According to the RPA on formation and cohesion (on r2SCAN's orbitals), orthorhombic Zr2ZnIn3 [Cmmm] (remark: from hcp Zr and fcc In) has an energy of formation from the elements within the RPA of -0.36 eV/atom.
At the r2SCAN level, trigonal Fe2Co3Ge [P-3m1] shows a formation enthalpy of -0.21 eV/atom.
At the r2SCAN+rVV10 level, tetragonal Li2MgH4 [P4122] shows a formation enthalpy of -0.38 eV/atom.
According to r2SCAN, cubic Ti4ON3 [Pm-3m] has a net spin moment of 0.00 μB/atom.
At the r2SCAN+U level, Li3Cr4O8 [R-3m] shows a largest atom-resolved magnetic moment of 2.39 μB, a net magnetization of 0.00 T and an E(lowest non-FM order) − E(FM) of -11 meV per magnetic atom.
According to AFQMC on cohesion (against r2SCAN), tetragonal Cu2BeGeS4 [I-4] has an auxiliary-field quantum Monte Carlo correction to the cohesive energy of 0.00 eV/atom.
According to r2SCAN+rVV10, monoclinic (NH4)2(HSO4)(H2PO4) [P21] has a computed VBM–CBM gap of 5.88 eV.
According to r2SCAN+rVV10, triclinic Ba2Te3 [P-1] has an average volume per atom of 41.7 Å³ per atom.
At the r2SCAN level, orthorhombic V3GaC [Cmcm] shows a G of 93 GPa and an elastic modulus of 240 GPa.
According to PBEsol+DMFT at 600 K with a fixed double counting, paramagnetic, triclinic Mg6Ni [P-1] has a PM-state E_gap (DMFT) of 0.0 eV, a mass renormalisation factor within DMFT of 1.06, a DMFT Sommerfeld coefficient per mole of formula units of 5.3 mJ/(mol K²), a largest unscreened (instantaneous) local moment along one axis within DMFT of 0.83 μB and a largest PM-state long-lived site magnetic moment along one axis calculated with DMFT of 0.03 μB.
According to PBEsol, the (221) face of A15 Ti3Ir [Pm-3n] has a γ_surf of 2.34 J m-2.
At the r2SCAN level, CoGeAs [P21/c] (remark: the magnetic order is undecided) shows a largest atom-resolved magnetic moment of 0.48 μB, a net magnetization of 0.00 T, an unsigned degree of spin polarisation at EF of 0.00 % and an E(lowest non-FM order) − E(FM) of 0.0 meV per magnetic atom.
According to r2SCAN, orthorhombic Y6Co2Ga [Immm] has a G of 29.7 GPa and an elastic modulus of 75 GPa.
According to r2SCAN, MgScAlO4 [R3m] has a compression modulus of 180 GPa. Experiment gives MgScAlO4 (rhombohedral YbFe2O4-type layered, R-3m) a bulk modulus of 143 GPa (300 K, high-pressure synchrotron powder XRD).
According to r2SCAN, monoclinic LaIn3S6 [P21/m] has a first-step mass loss due to S release of 3.2 %.
According to r2SCAN, YBO3 [Cmcm] has a G of 102 GPa and an elastic modulus of 256 GPa.